Computed values

According to DFT-PBEsol, In₄Al₂NAs₅ [P3m1, trigonal] (-2% biaxial strain in the (0001) plane) has a V/N of 23 Å^3/atom.
At the DFT-PBEsol level, VMo₂Si₃C₆ [P3m1, trigonal] (+3% uniaxial strain along [1-100]) shows a V/N of 11 Å^3/atom.
At the MACE-MPA-0 (machine-learned potential) level, Y₂Re₂CSi₂ [C2/m, monoclinic] (at 9 GPa) shows a V/N of 16 Å^3/atom.
According to DFT-PBEsol, VRuCrPt [Pmmm, orthorhombic] has a V/N of 13 Å^3/atom.
According to r²SCAN+D3(BJ), V2S3Se [P3m1] has a V/N of 18 Å^3/atom.
At the rigid-ion Morse (force field) level, BaCu2O2 [I41/amd] (+1% uniaxial strain along [100]) shows a V/N of 16 Å^3/atom. When unstrained BaCu2O2 (I41/amd) is measured, the volume is 16.48 Å³/atom (diffraction).
At the hybrid DFT (HSE06) level, YPdAl₅ [P4/mmm, tetragonal] (+1% uniaxial strain along [100]) shows a V/N of 18 Å^3/atom.
At the DFT (r2SCAN) level, BaAs₃ [P2₁/c, monoclinic] shows a V/N of 29 Å^3/atom.
According to DFT (r2SCAN), FrCsAu₆Se₄ [C2/m, monoclinic] (+1.6% biaxial strain in the (010) plane) (remark: doubtful: it relaxed to a cell whose proportions differ from the given one's by over 8%) has a V/N of 32 Å^3/atom.
According to rev-vdW-DF2, MnS₂ [P6₃mc, hexagonal] (-2.4% biaxial strain in the (0001) plane) has a V/N of 17 Å^3/atom. Experimentally, unstrained MnS2 (Pa-3) has a volume of 18.76 Å³/atom (diffraction).
At the HSE12 level, Zr₃AlO [Cmcm, orthorhombic] (+0.5% biaxial strain in the (001) plane) shows a V/N of 17 Å^3/atom.
At the r²SCAN+rVV10 level, 2H-MoTe₂ shows a V/N of 26 Å^3/atom. As measured, it has a volume of 24.96 Å³/atom (diffraction).